Calculated properties

tetragonal Mo₂N₃Zr in P4/mmm
functional: r2SCAN
mass per unit volume: 8.358 g/cm³
⟨dNN⟩: 2.161 Å
cell parameter a: 3.123 Å
c lattice constant: 13.25 Å
⟨dNN⟩ (Mo site, 6-fold coordination): 2.204 Å

hexagonal CHf₂Mg in P6₃/mmc
functional: r2SCAN
mass per unit volume: 8.963 g/cm³
⟨dNN⟩: 2.515 Å
cell parameter a: 3.279 Å
c lattice constant: 15.65 Å
⟨dNN⟩ (Hf site, 3-fold coordination): 2.261 Å

cubic Co₄NiTi₃ in Im3̄m
functional: r2SCAN
mass per unit volume: 7.348 g/cm³
⟨dNN⟩: 2.524 Å
cell parameter a: 5.828 Å
⟨dNN⟩ (Ni site, 8-fold coordination): 2.524 Å

tetragonal SbVZr in I4/mmm
functional: r2SCAN
mass per unit volume: 7.490 g/cm³
⟨dNN⟩: 2.800 Å
cell parameter a: 4.027 Å
c lattice constant: 14.43 Å
⟨dNN⟩ (Sb site, 9-fold coordination): 2.838 Å

orthorhombic Ge₃Pd₃Ti₂V in Amm2
functional: r2SCAN
remark: not the ground state; doubtful
mass per unit volume: 8.276 g/cm³
⟨dNN⟩: 2.536 Å
cell parameter a: 3.712 Å
lattice parameter b: 11.30 Å
c lattice constant: 6.539 Å
⟨dNN⟩ (V site, 11-fold coordination): 2.834 Å

rhombohedral LaLiO₂ in R3̄m
functional: r2SCAN
mass per unit volume: 4.133 g/cm³
⟨dNN⟩: 1.946 Å
cell parameter a: 3.768 Å
c lattice constant: 17.44 Å
⟨dNN⟩ (Li site, 2-fold coordination): 1.778 Å

rhombohedral SSeTe₂Zr₂ in R3m
functional: rVV10
mass per unit volume: 5.438 g/cm³
⟨dNN⟩: 2.762 Å
cell parameter a: 3.810 Å
c lattice constant: 39.98 Å
⟨dNN⟩ (Zr site, 6-fold coordination): 2.816 Å

rhombohedral CrF₆ in R3̄, external pressure of 1 GPa
functional: r2SCAN+rVV10
mass per unit volume: 3.436 g/cm³
⟨dNN⟩: 1.725 Å
shortest Cr–neighbor distance in the first coordination shell: 1.725 Å
maximum first-shell bond length around chromium: 1.725 Å

monoclinic GeSi₅V₃ in C2
functional: r2SCAN
mass per unit volume: 5.272 g/cm³
⟨dNN⟩: 2.475 Å
cell parameter a: 4.573 Å
lattice parameter b: 7.922 Å
c lattice constant: 6.362 Å
cell angle beta (conventional cell): 90.04 deg

tetragonal CoNi₄Ru₃ in P4/mmm
functional: PBEsol
mass per unit volume: 10.69 g/cm³
⟨dNN⟩: 2.512 Å
cell parameter a: 2.543 Å
c lattice constant: 14.33 Å
⟨dNN⟩ (Ru site, 12-fold coordination): 2.558 Å

orthorhombic AsSeY₂ in Pmmn
functional: PBEsol
mass per unit volume: 5.868 g/cm³
⟨dNN⟩: 2.823 Å
cell parameter a: 4.054 Å
lattice parameter b: 5.706 Å
c lattice constant: 8.116 Å
⟨dNN⟩ (Y site, 6-fold coordination): 2.864 Å

hexagonal B₆W₂Y in P6/mmm
functional: r2SCAN
mass per unit volume: 10.04 g/cm³
⟨dNN⟩: 1.972 Å
cell parameter a: 5.332 Å
c lattice constant: 3.503 Å
⟨dNN⟩ (W site, 12-fold coordination): 2.483 Å

trigonal MoS₂Se₂Sn in P3m1
functional: r2SCAN+rVV10
mass per unit volume: 5.484 g/cm³
⟨dNN⟩: 2.537 Å
cell parameter a: 3.543 Å
c lattice constant: 24.32 Å
⟨dNN⟩ (Mo site, 6-fold coordination): 2.523 Å

cubic Cu₄LiNb in F4̄3m
functional: r2SCAN
mass per unit volume: 7.478 g/cm³
⟨dNN⟩: 2.538 Å
cell parameter a: 6.800 Å
⟨dNN⟩ (Li site, 16-fold coordination): 2.850 Å

ZrMo3CN3 in P3m1
functional: r2SCAN
mass per unit volume: 8.448 g/cm³
⟨dNN⟩: 2.183 Å
cell parameter a: 2.925 Å
c lattice constant: 11.49 Å
⟨dNN⟩ (Zr site, 6-fold coordination): 2.308 Å

rhombohedral Cd₃MgS₂Se₂ in R3̄m
functional: r2SCAN
mass per unit volume: 5.774 g/cm³
⟨dNN⟩: 2.742 Å
cell parameter a: 3.896 Å
c lattice constant: 38.31 Å
⟨dNN⟩ (Cd site, 6-fold coordination): 2.790 Å

HfNbV4 in F-43m
functional: r2SCAN
mass per unit volume: 8.452 g/cm³
⟨dNN⟩: 2.688 Å
cell parameter a: 7.201 Å
⟨dNN⟩ (Hf site, 16-fold coordination): 3.018 Å

tetragonal Ni₂P₂Sr in I4/mmm
functional: r2SCAN
mass per unit volume: 5.275 g/cm³
⟨dNN⟩: 2.429 Å
cell parameter a: 3.886 Å
c lattice constant: 11.13 Å
⟨dNN⟩ (Ni site, 4-fold coordination): 2.230 Å

tetragonal Ag₂BaInMg in I4̄m2
functional: r2SCAN
mass per unit volume: 6.142 g/cm³
⟨dNN⟩: 3.002 Å
cell parameter a: 4.604 Å
c lattice constant: 12.56 Å
⟨dNN⟩ (In site, 4-fold coordination): 2.862 Å

tetragonal Au₃Ta in I4/mmm
functional: r2SCAN
mass per unit volume: 18.58 g/cm³
⟨dNN⟩: 2.845 Å
cell parameter a: 4.304 Å
c lattice constant: 7.446 Å
⟨dNN⟩ (Au site, 12-fold coordination): 2.911 Å

monoclinic Cd₃MgSeTe₃ in Pm
functional: r2SCAN
mass per unit volume: 5.145 g/cm³
⟨dNN⟩: 2.730 Å
cell parameter a: 7.433 Å
lattice parameter b: 4.549 Å
c lattice constant: 7.859 Å
cell angle beta (conventional cell): 90.03 deg

hexagonal AsC₂SbY₄ in P6̄m2
functional: r2SCAN
mass per unit volume: 5.613 g/cm³
⟨dNN⟩: 2.660 Å
cell parameter a: 3.694 Å
c lattice constant: 14.43 Å
⟨dNN⟩ (Y site, 3-fold coordination): 2.521 Å

trigonal Ge₃S₄Sn in P3m1
functional: rVV10
mass per unit volume: 3.835 g/cm³
⟨dNN⟩: 2.507 Å
cell parameter a: 7.349 Å
c lattice constant: 4.303 Å
⟨dNN⟩ (S site, 3-fold coordination): 2.537 Å

Y2Pt3PdZn2 in P3m1
functional: r2SCAN
mass per unit volume: 11.20 g/cm³
⟨dNN⟩: 2.697 Å
cell parameter a: 4.364 Å
c lattice constant: 8.993 Å
⟨dNN⟩ (Zn site, 6-fold coordination): 2.627 Å

monoclinic La₄Ni₃PtZn₂ in Cm
functional: PBEsol
mass per unit volume: 8.677 g/cm³
⟨dNN⟩: 2.694 Å
cell parameter a: 7.016 Å
lattice parameter b: 8.454 Å
c lattice constant: 6.988 Å
cell angle beta (conventional cell): 102.4 deg

tetragonal AsOYZn in P4/nmm
functional: r2SCAN
mass per unit volume: 5.915 g/cm³
⟨dNN⟩: 2.392 Å
cell parameter a: 3.938 Å
c lattice constant: 8.878 Å
⟨dNN⟩ (Y site, 4-fold coordination): 2.246 Å
experimental value: a = 3.942, c = 8.84 Å (single crystal, single-crystal X-ray diffraction)

rhombohedral Cu₃SiY₂ in R3̄m
functional: r2SCAN
mass per unit volume: 6.569 g/cm³
⟨dNN⟩: 2.742 Å
cell parameter a: 5.235 Å
c lattice constant: 12.67 Å
⟨dNN⟩ (Cu site, 12-fold coordination): 2.832 Å

tetragonal C₃Si₂ in I4₁/amd
functional: r2SCAN
mass per unit volume: 3.277 g/cm³
⟨dNN⟩: 1.726 Å
cell parameter a: 2.797 Å
c lattice constant: 23.89 Å
⟨dNN⟩ (C site, 4-fold coordination): 1.713 Å

c-BN, (110) biaxial strain, ε = +2.4%
functional: r2SCAN
mass per unit volume: 3.348 g/cm³
⟨dNN⟩: 1.571 Å
shortest B–neighbor distance in the first coordination shell: 1.571 Å
maximum first-shell bond length around boron: 1.603 Å
(110) out-of-plane strain: -0.471 %
experimental value: unstrained BN (zincblende, F-43m): density 3.45 g/cm³ (298 K)

rhombohedral MgSe₄Y₂ in R3̄m
functional: r2SCAN+D3(BJ)
mass per unit volume: 4.108 g/cm³
⟨dNN⟩: 2.693 Å
cell parameter a: 4.540 Å
c lattice constant: 35.19 Å
⟨dNN⟩ (Y site, 4-fold coordination): 2.703 Å

tetragonal CN₂Zr₄ in I4̄m2
functional: r2SCAN
mass per unit volume: 6.758 g/cm³
⟨dNN⟩: 2.265 Å
cell parameter a: 4.614 Å
c lattice constant: 9.345 Å
first-shell ⟨d⟩ at the Zr site: 2.304 Å

monoclinic Cd₂Mg₂S₃Se in C2
functional: HSE06
mass per unit volume: 3.744 g/cm³
⟨dNN⟩: 2.491 Å
cell parameter a: 13.04 Å
lattice parameter b: 5.836 Å
c lattice constant: 5.836 Å
cell angle beta (conventional cell): 116.4 deg